DFT results

Compound  Symmetry  Method  Result  measured
anti-Ruddlesden-Popper Ba₄Sb₂O  I4/mmm  PET-OMat-S+D3(BJ) (machine-learned potential)  C44 16.52 GPa  -
K3As  P63/mmc  DFT-LDA  C44 6.70 GPa; νH 0.286; longitudinal acoustic velocity (polycrystalline average) 3.618 km s⁻¹; transverse sound velocity vt of the polycrystalline aggregate 1.979 km s⁻¹; θD from elastic constants 203.4 K  -
Pd  Fm3̄m  DFT-LDA  C44 80.18 GPa; νH 0.387; longitudinal acoustic velocity (polycrystalline average) 4.929 km s⁻¹; transverse sound velocity vt of the polycrystalline aggregate 2.117 km s⁻¹; θD from elastic constants 294.3 K  C44 = 71.6 GPa (single crystal, 298 K), Poisson's ratio = 0.39 (fcc, 298 K, annealed), longitudinal speed of sound = 4.64 km/s (cubic, 0 K), transverse speed of sound = 1900 m/s (fcc), Debye temperature = 274 K (compiled low-temperature limit)
rock-salt TiN  Fm3̄m  DFT (PBE)  C44 163.4 GPa; νH 0.227; longitudinal acoustic velocity (polycrystalline average) 9.946 km s⁻¹; transverse sound velocity vt of the polycrystalline aggregate 5.913 km s⁻¹; θD from elastic constants 916.9 K  C44 = 163 GPa (cubic), Poisson's ratio = 0.23 (298 K), longitudinal speed of sound = 9.4 km/s (Brillouin scattering), transverse speed of sound = 5.72 km/s (Brillouin scattering), Debye temperature = 636 K (rock-salt (B1))